Computed values

Task: estimate the LDA result for trigonal InGa$_{5}$P$_{4}$As$_{2}$ (space group P3m1).
Answer: atomic volume 22 Å3/atom

Q: What does HISS+SOC give for hexagonal AuCu$_{5}$ (space group P-62m)?
A: The atomic volume is 13 Å3/atom.

Q: What does rSCAN give for tetragonal Sr$_{2}$PtZn (space group P4/mmm)?
A: The atomic volume is 27 Å3/atom.

Q: What does PET-MAD-S 1.6 (machine-learned potential) give for orthorhombic TaNb$_{2}$Al$_{9}$ (space group Fmmm)?
A: The atomic volume is 16 Å3/atom.

Q: What does PBEsol give for hexagonal ScCuGe (space group P-62m)?
A: The atomic volume is 16 Å3/atom.

Task: estimate the PET-OMat-S+D3(BJ) (machine-learned potential) result for monoclinic AsSeCl (space group C2/m).
Answer: atomic volume 24 Å3/atom

Q: What does PBEsol give for rhombohedral In$_{4}$BAs$_{4}$Sb (space group R3m)?
A: The atomic volume is 26 Å3/atom.

Q: What does r2SCAN give for tetragonal Ta$_{3}$ZrW$_{2}$ (space group P4/mmm) (+3% strain applied along the [001] axis)?
A: The atomic volume is 18 Å3/atom.

Task: estimate the r2SCAN result for LaAuSn (space group P63mc).
Answer: atomic volume 26 Å3/atom

In the lab, SrF2 (Fm-3m) shows a volume of 15.54 Å³/atom (diffraction).
Task: estimate the PET-OMAD-S (machine-learned potential) result for cubic SrF2 (space group Fm-3m).
Answer: atomic volume 16 Å3/atom

Q: What does PBEsol give for Mg2Zn3S4Se (space group Imm2)?
A: The atomic volume is 21 Å3/atom.

Q: What does LDA give for rhombohedral aluminum monoselenide (space group R3m)?
A: The atomic volume is 24 Å3/atom.